With PET-OMat-S (machine-learned potential), we obtain for rhombohedral HfWCN in R3m, No. 160 an average volume per atom of 11.2 Å³/atom.
Calculations on rhombohedral ordered Ga0.5Al0.5As0.5Sb0.5 in R3m, No. 160 (pressurized to 1 GPa) with RPBE yield an average volume per atom of 26.9 Å³/atom.
Calculations on MnS2 in Pa-3 (no spin) with r²SCAN yield an average volume per atom of 13.7 Å³/atom.
Calculations on tetragonal CuGe2Zn3O6 in P4mm, No. 99 (pressurized to 1.5 GPa) with rev-vdW-DF2 yield an average volume per atom of 13.5 Å³/atom.
With MACE-MPA-0 (machine-learned potential), we obtain for rhombohedral Li2NbBiO6 in R3, No. 146 an average volume per atom of 12.4 Å³/atom.
Calculations on monoclinic MnSiN2 in Cm, No. 8 (uniaxially strained by -3% along [001]) with SevenNet-0+D3(BJ) (machine-learned potential) yield an average volume per atom of 9.8 Å³/atom. Experimentally, unstrained MnSiN2 (Pna21) has a volume of 10.83 Å³/atom (diffraction).
With r²SCAN, we obtain for monoclinic Ta4WTi2C7 in Cm, No. 8 an average volume per atom of 10.8 Å³/atom.
With PET-OMat-S (machine-learned potential), we obtain for MgCdZnO3 in P3m1 (-1% biaxial strain in the (0001) plane) an average volume per atom of 11.0 Å³/atom.
With PBE, we obtain for zinc blende GaP an average volume per atom of 20.8 Å³/atom. In the lab, GaP (F-43m) shows a volume of 20.24 Å³/atom (diffraction).
Calculations on rhombohedral ordered Hf0.5Ti0.5Si in R-3m, No. 166 with r²SCAN yield an average volume per atom of 17.7 Å³/atom.
With PBE, we obtain for In4SbAs3 in P3m1 an average volume per atom of 31.6 Å³/atom.
Calculations on monoclinic Ga2AlN3 in Cm, No. 8 ((001) in-plane biaxial strain of +0.75%) with PBE yield an average volume per atom of 11.5 Å³/atom.
With LDA, we obtain for rock salt InN an average volume per atom of 12.4 Å³/atom. In the lab, InN (P63mc) shows a volume of 15.39 Å³/atom (diffraction).
Calculations on C14 Laves phase TiFe2 ((0001) in-plane biaxial strain of -1.6%) with RPBE (remark: doubtful) yield an average volume per atom of 12.9 Å³/atom. In the lab, unstrained TiFe2 (P63/mmc) shows a volume of 12.89 Å³/atom (diffraction).
Calculations on hexagonal WC (pressurized to 10 GPa) with PBE yield an average volume per atom of 10.3 Å³/atom. In experiments on WC (P-6m2) at ambient pressure, the volume is 10.38 Å³/atom (300 K, diffraction).
With PBEsol, we obtain for trigonal Co2NiSi6 in P-3m1, No. 164 ((0001) in-plane biaxial strain of -1%) an average volume per atom of 12.4 Å³/atom.